We ran r2SCANh+SOC on tetragonal cadmium zinc oxide (CdZnO2) [P-4m2] and found that its computed VBM–CBM gap is 1.11 eV. When BiAlO3 [R3m] is calculated with GW (G0W0 from PBEsol), the computed VBM–CBM gap is 3.48 eV. When tetragonal SnSiC2 [P-4m2] (+1.6% uniaxial strain along [100]) is calculated with r2SCAN, the computed VBM–CBM gap is 1.41 eV. When La2YAlO6 [C2/m] is calculated with mBJ, the computed VBM–CBM gap is 4.13 eV. We ran PBEsol on orthorhombic lutetium rhodium cobalt carbide (Lu2RhCoC2) [Pmmm] (-1.5% biaxial strain in the (100) plane) and found that its computed VBM–CBM gap is 0.00 eV. We ran PBEsol on orthorhombic Ta-W-Nb compound TaWNb [Amm2] and found that its computed VBM–CBM gap is 0.00 eV. When GaInAl2N4 [P4/mmm] is calculated with GLLB-SC, the computed VBM–CBM gap is 2.38 eV. We ran r2SCAN on cubic Zr-Au compound ZrAu [Pm-3m] and found that its computed VBM–CBM gap is 0.00 eV. We ran PBE+D3(BJ) on monoclinic NbPtSe2Te2 [P2/m] (at 2 GPa) and found that its computed VBM–CBM gap is 0.00 eV. When orthorhombic Sn2GeSi2 [Imm2] (+2.4% uniaxial strain along [100]) is calculated with LDA, the computed VBM–CBM gap is 0.00 eV. When monoclinic HfSn3S3Se5 [Pm] is calculated with PBE, the computed VBM–CBM gap is 0.00 eV. When Na3SbSeS3 [R3m] (-2.25% biaxial strain in the (0001) plane) is calculated with GW (G0W0 from PBE), the computed VBM–CBM gap is 3.17 eV. In the lab, unstrained AlAs (zinc blende, F-43m) shows a band gap of 2.1 eV (photoresponse of surface barrier contact). We ran GW (G0W0 from PBE) on wurtzite aluminium arsenide (-3.6% uniaxial strain along [11-20]) and found that its computed VBM–CBM gap is 1.97 eV. When hexagonal MoSeTe [P-6m2] (-1.5% biaxial strain in the (0001) plane) is calculated with HSE06@PBE, the computed VBM–CBM gap is 1.11 eV. When hexagonal TiGeC2 [P63mc] (-0.8% biaxial strain in the (0001) plane) is calculated with GW (G0W0 from PBE) (remark: doubtful: the step to a band edge, which was taken from another method's bands, may not hold here), the computed VBM–CBM gap is 1.61 eV. When MnAu2 [I4/mmm] (+3% biaxial strain in the (001) plane) is calculated with PBE, the computed VBM–CBM gap is 0.00 eV.